First-principles data

| Formula | Space group | expt. | Functional | Remark | Result |
|---|---|---|---|---|---|
| LaCu₃Fe₄O₁₂ | Im-3, no. 204 | bulk modulus = 133 GPa (volume against hydrostatic pressure) | r2SCAN+U | - | bulk modulus B 206 GPa |
| Li₂CoOSe | I4/mmm, no. 139 | - | DFT (r2SCAN) | - | mean atomic volume 12.2 Å3/atom |
| V₂MoCl₆ | C2/c, no. 15 | - | r2SCAN+U+rVV10 | - | mass per unit volume 3.27 g/cm³; formation energy with respect to competing phases 115 meV per atom |
| Mn2O(OH)3 | C2/m | - | r2SCAN+U+rVV10 | the magnetic order is undecided | maximum on-site magnetic moment 4.17 μ_B; magnetization 0.00 T; magnetic energy difference ΔE = E_other − EFM (lowest-energy other order) -9 meV per magnetic atom |
| Rb₂CrF₄ | P4/mmm, no. 123 | - | hybrid DFT (HSE06) | - | mean atomic volume 21.9 Å3/atom |
| nickel selenate | Cmcm, no. 63 | density = 4.808 g/cm³ (NiSO4 type, 298 K, X-ray density, X-ray powder diffraction) | r2SCAN+rVV10 | - | mass per unit volume 4.91 g/cm³; formation energy with respect to competing phases -53 meV per atom; E_coh 4.10 eV per atom |
| CaHg6F8 | R-3m | - | r2SCAN+rVV10 | - | mean atomic volume 18.6 Å3/atom |
| Mn₆P₂Se₃ | R-3m, no. 166 | - | r2SCAN+rVV10 | - | theoretical minimum direct band gap 0.82 eV |